Simulation summary

Crystal & Symmetry & System & Method & Remark & Result & measured \\
\hline
rocksalt NaCl & Fm-3m & at 4 GPa & revPBE & - & hole effective mass m_h* harmonically averaged over directions 1.194 mₑ & - \\
ordered Mg0.5Zn0.5S0.5Se0.5 & P3m1 & at 3 GPa & PBEsol & - & lowest Γ-point phonon frequency excluding acoustic modes (imaginary reported as negative) 47.74 cm⁻¹; Tr(κ_L)/3 at 300 K 9.187 W/mK; phonon thermal conductivity κ_ph in the plane normal to c at 300 K 9.772 W/mK; c-axis lattice thermal conductivity at 300 K 8.018 W/mK; isotropic average of the lattice thermal conductivity tensor at 300 K in the absence of isotopic disorder 9.665 W/mK & - \\
half-Heusler ScAuSn & - & at 1.5 GPa & PET-OMat-S (machine-learned potential) & - & atomic volume 22.6 Å³/atom & ScAuSn (F-43m) at ambient pressure: volume = 22.04 Å³/atom (diffraction) \\
GaBAsSb & R3m & +0.8% biaxial strain in the (0001) plane & HSE06@PBE & - & calculated band gap 1.29 eV & - \\
Al-Cu compound Al2Cu & P-3m1 & - & PBEsol & without LO-TO splitting & ω_max(Γ) 348 cm⁻¹ & - \\
CdCl2 & R-3m & at 1.5 GPa & HSE06@PBE & - & calculated lowest direct band-gap energy E_dir 4.893 eV & CdCl2 (R-3m) at ambient pressure: band gap = 6.4 eV (single crystal, near-normal-incidence reflectance) \\
rutile GeO2 & P42/mnm & - & PBEsol & - & CBM effective mass 0.23 mₑ & - \\
Mo-Ir compound MoIr & P-3m1 & - & r2SCAN & - & average DOS within approximately ±0.2 eV of the Fermi level 0.724 states/eV per atom; mean Fermi velocity ⟨v_F⟩ 5.212 10⁵ m/s; unscreened plasma energy averaged over polarisation directions 6.636 eV; free-carrier plasma energy in the ab plane 7.343 eV; c-axis unscreened plasma energy 4.925 eV; (ρλ)_avg over directions 7.110 10⁻¹⁶ Ω m² & - \\